First-principles data

* Li3Ti3V5Co8Si8 (space group R3m): r2SCAN shear modulus 119 GPa, elastic modulus (E) 294 GPa
* Pd2PtSb3 (space group P6322): r2SCAN shear modulus 31 GPa, elastic modulus (E) 87 GPa
* ZrCl4 (space group P2/c): r²SCAN+rVV10 shear modulus 8 GPa, elastic modulus (E) 20 GPa
* Mn3Sc2Te3O18 (space group R32): r²SCAN+rVV10 shear modulus 75 GPa, elastic modulus (E) 191 GPa
* Sc8Ag4Ga3Sn (space group P4/mmm): r2SCAN shear modulus 36 GPa, elastic modulus (E) 95 GPa
* Ti25Pd27Sn26 (space group R3): r2SCAN shear modulus 41 GPa, elastic modulus (E) 112 GPa
* MnIn14TcO24 (space group P-1): r2SCAN shear modulus 63 GPa, elastic modulus (E) 168 GPa
* MgCuZn (space group Imma): r2SCAN shear modulus 61 GPa, elastic modulus (E) 150 GPa
* LiCuAl (space group P-3m1): r2SCAN shear modulus 39.5 GPa, elastic modulus (E) 99.9 GPa
* B7O2N5F2 (space group P21): r²SCAN+rVV10 shear modulus 29 GPa, elastic modulus (E) 74 GPa
* NiCoO2 (space group R-3m): r²SCAN+U shear modulus 93 GPa, elastic modulus (E) 242 GPa
* LuAgCu3In3Si4S16 (space group P-4): r2SCAN shear modulus 18 GPa, elastic modulus (E) 47 GPa
* Ca2HfTiO6 (space group P21/c): r²SCAN+U shear modulus 104 GPa, elastic modulus (E) 261 GPa
* LiAg4F5 (space group I4): r2SCAN shear modulus 16 GPa, elastic modulus (E) 43 GPa
* Mn5GeSi2 (space group Cmcm): r2SCAN shear modulus 81 GPa, elastic modulus (E) 204 GPa
* CoPt2 (space group P-3m1): r2SCAN shear modulus 92 GPa, elastic modulus (E) 244 GPa
* MnPd15Se31I (space group P1): r²SCAN+rVV10 shear modulus 20 GPa, elastic modulus (E) 52 GPa
* Ti2MoReRh2C3 (space group R3m): r2SCAN shear modulus 147 GPa, elastic modulus (E) 376 GPa
* Be2TeO5 (space group C2/c): r2SCAN shear modulus 89 GPa, elastic modulus (E) 215 GPa
* CsBeScSe3 (space group Cmcm): r2SCAN shear modulus 21 GPa, elastic modulus (E) 51 GPa
* HfNiH3 (space group Pnma): r2SCAN shear modulus 70 GPa, elastic modulus (E) 183 GPa
* Ba3GaSe5 (space group C2/m): r²SCAN+rVV10 shear modulus 14 GPa, elastic modulus (E) 38 GPa
* Ti6O11 (space group C2/m): r2SCAN shear modulus 42 GPa, elastic modulus (E) 109 GPa
* zinc blende GaN: r2SCAN shear modulus 113 GPa, elastic modulus (E) 284 GPa [experimental value: GaN (F-43m): Young's modulus = 293 GPa (film, Berkovich nanoindentation); GaN (P63mc): shear modulus = 123 GPa (isotropic average of measured elastic constants)]
* LiCa2Ge3 (space group Fmmm): PBEsol shear modulus 32 GPa, elastic modulus (E) 78 GPa
* InRh12Sb10Se13 (space group P3): r²SCAN+rVV10 shear modulus 71 GPa, elastic modulus (E) 180 GPa
* BiAsO3 (space group P21/c): r²SCAN+rVV10 shear modulus 29 GPa, elastic modulus (E) 70 GPa
* ZnSiO3 (space group Pnma): r²SCAN+rVV10 shear modulus 62 GPa, elastic modulus (E) 158 GPa
* Ca2HgSn (space group Fm-3m): r²SCAN+rVV10 shear modulus 32 GPa, elastic modulus (E) 77 GPa
* La12Nb4O27Se (space group P1): r2SCAN shear modulus 54 GPa, elastic modulus (E) 137 GPa
* Sc2Fe3Si5 (space group P4/mnc): r2SCAN shear modulus 113 GPa, elastic modulus (E) 275 GPa
* MgTi3O6 (space group R-3): r²SCAN+U shear modulus 90 GPa, elastic modulus (E) 225 GPa